DFT results

With DFT-HSE06, we obtain for the (010) face of Mg2Nb2O7 (space group C2/m) (t_film = 8.7 Å) a computed minimum direct band gap of 5.391 eV.

With HSE12, we obtain for the (0001) face of Bi2S3 (bismuth trisulfide) (space group R-3c) (t_film = 6.2 Å) a computed minimum direct band gap of 1.913 eV. When Bi2S3 (Pnma) is measured, the smallest direct gap is 1.7 eV (electrodeposited film).

Calculations on the (010) face of BaScCuSe3 (space group P21/m) (t_film = 6.0 Å) with HSEsol yield a computed minimum direct band gap of 1.810 eV.

Calculations on the (100) face of Mg3Hg2Se5 (space group I-4m2) (t_film = 6.4 Å) with r2SCAN+rVV10 yield a computed minimum direct band gap of 1.350 eV.

With TM, we obtain for a two-dimensional (2D) nanosheet of Sn2TeS6 (space group P-31m) (4-layer) a computed minimum direct band gap of 1.628 eV.

Calculations on the (001) surface of CsAgTeS3 (space group P21/c) (8.2 Å film) with HISS+SOC yield a computed minimum direct band gap of 3.407 eV.

With HISS, we obtain for In2Ga2P3As (space group P3m1) a computed minimum direct band gap of 1.242 eV.

With DFT-r2SCAN, we obtain for the (100) face of SrCu2SiS4 (space group I-42m) (t_film = 15.3 Å) a computed minimum direct band gap of 1.702 eV. In experiments on bulk SrCu2SiS4 (P31), the smallest direct gap is 3.4 eV (powder, diffuse reflectance).

With DFT-HSE06, we obtain for BaTa2O6 (barium metatantalate) (space group P-31m) a computed minimum direct band gap of 6.117 eV. Experiment gives BaTa2O6 (tetragonal, P4/mbm) a band gap of 3.8 eV.

With DFT-r2SCAN, we obtain for the (11-20) face of CaGeO3 (calcium metagermanate) (space group R-3) (t_film = 10.3 Å) a computed minimum direct band gap of 3.773 eV.

Calculations on the (101) surface of BaIn2Te4 (space group P4/nbm) (5.4 Å film) with DFT (LDA) yield a computed minimum direct band gap of 1.514 eV.

Calculations on the (110) face of KNa2P (space group Fm-3m) (t_film = 7.6 Å) with HSE12s yield a computed minimum direct band gap of 0.568 eV.

With rVV10, we obtain for a two-dimensional (2D) nanosheet of GeSbTe3 (space group R-3) (1-layer) a computed minimum direct band gap of 1.101 eV.

With DFT-HSE06, we obtain for the (100) surface of GeS2 (space group Fdd2) (11.9 Å film) (remark: doubtful: the cells may differ in a second way, such as a distortion that only some of them made, so their differences needn't come from the stated change) a computed minimum direct band gap of 2.863 eV.

With DFT-r2SCAN, we obtain for the (100) surface of KBiO2 (space group C2/c) (6.4 Å film) a computed minimum direct band gap of 2.775 eV.

With DFT (LDA), we obtain for the (11-20) face of Al2AsSb (space group P3m1) (t_film = 10.4 Å) a computed minimum direct band gap of 1.212 eV.

With DFT-HSE06, we obtain for the (100) face of BeZnS2 (space group Pna21) (t_film = 12.4 Å) a computed minimum direct band gap of 4.310 eV.

With HISS, we obtain for the (100) face of Mg2Sn2GeO8 (space group C2/m) (t_film = 5.0 Å) a computed minimum direct band gap of 5.662 eV.

Calculations on HfSn2Se6 (space group P-31m) with DFT-PBEsol yield a computed minimum direct band gap of 0.395 eV.

With HISS, we obtain for a sheet of RhBr3 (space group C2/m) (4 layers) a computed minimum direct band gap of 3.397 eV.

With DFT-HSE06, we obtain for the (010) surface of Cs2PbZn2S4 (space group C2/m) (8.1 Å film) a computed minimum direct band gap of 2.633 eV.

Calculations on the (010) face of Ba2TiS3Se (space group Immm) (t_film = 9.8 Å) with HISS yield a computed minimum direct band gap of 1.785 eV.

With DFT-HSE06, we obtain for the (010) surface of Mg2Zn2Se3Te (space group Cm) (10.4 Å film) a computed minimum direct band gap of 3.067 eV.

With HSEsol+SOC, we obtain for a two-dimensional (2D) nanosheet of Y2CBr2 (space group R-3m) (1-layer) a computed minimum direct band gap of 1.644 eV and a hole effective mass m_h* harmonically averaged over directions of 0.675 m₀.